Simulation summary

| Formula | Symmetry | Case | Method | Remark | Result | lab value |
|---|---|---|---|---|---|---|
| Ga₂LuAlS₆ | #146 | - | r2SCAN+SOC | - | formation energy from the elements -1.18 eV atom⁻¹ | - |
| NaIF₆ | #148 | - | r²SCAN | without LO-TO splitting | highest-frequency Γ mode without LO–TO splitting 578 cm⁻¹ | - |
| β-Sn | - | - | HSE06 | - | average volume per atom 27.3 Å^3/atom | volume = 27.06 Å³/atom (298 K, diffraction) |
| Ba₂CaCl₆ | #189 | in the Ba₂SrCl₆ lattice | PBE0-1/3+SOC | - | lowest optical phonon frequency at Γ (imaginary shown as negative) 50.81 cm⁻¹ | - |